Formula; Symmetry; Case; Method; Remark; Atomic volume [A^3/atom]; observed
AlPtMo₃Ti₃; R3; -; rev-vdW-DF2; -; 15.6; -
Pd₃Li₂O₄; Immm; -; r²SCAN+rVV10; -; 10.9; -
Cu₃Ni₂Zr; Cmmm; -; PBEsol; -; 12.9; -
Gd2CoIr5Pt4; Immm; -; HISS; doubtful: the cell isn't fully relaxed; 17.3; -
InBPSb; R3m; -; r2SCAN; -; 21.5; -
NiAg3In2; P2/m; -; LDA; -; 16.7; -
C15 Cr2Zr; Fd-3m; -; PET-OMat-S (machine-learned potential); -; 15.1; volume = 15.65 Å³/atom (diffraction)
ordered Sn₀.₅Ge₀.₅S₀.₅Se₀.₅; Pmn2₁; -; rVV10; -; 25.5; -
ordered GeS₀.₂Se₀.₆Te₀.₂; R3m; -0.5% biaxial strain in the (0001) plane; PBEsol; doubtful: it relaxed to a cell whose proportions differ from the given one's by over 8%; 22.1; -
Al₆Pt₄RhCo; I4/mmm; -; HISS; -; 13.6; -
InAgCl₄; I-4; at 3 GPa; PET-MAD-S 1.6 (machine-learned potential); -; 25.2; -
hcp cadmium metal; -; -1.5% uniaxial strain along [11-20]; optPBE-vdW; -; 24.0; unstrained Cd (P63/mmc): volume = 21.59 Å³/atom (diffraction)